Rb3BaNi2Ir2O12 [R3m] by r²SCAN -> volume per atom 14 Å³ per atom
InSb-IV [Cmcm] by r²SCAN+rVV10 -> G 21 GPa, Young's modulus E 55 GPa; vs lab value: InSb (F-43m): shear modulus = 22.1 GPa (isotropic average of measured elastic constants); InSb (zincblende, F-43m): Young's modulus = 61.9 GPa (isotropic polycrystal average)
CuMg3SbF5 [P21] by r²SCAN+rVV10 -> formation energy per atom -2.9 eV per atom
GdScO3 [Pnma] by HSE -> calculated Eg 6.2 eV
CaRuSb2Te6 [C2/m] by r²SCAN -> volume per atom 32 Å³ per atom
HfWC2 [P63/mmc] by r²SCAN -> volume per atom 11 Å³ per atom
LaYNi2Te5 [P2/m] by r²SCAN+rVV10 -> volume per atom 29 Å³ per atom
Ba3ZrO5 [Immm] by r²SCAN -> calculated minimum direct energy gap 3.16 eV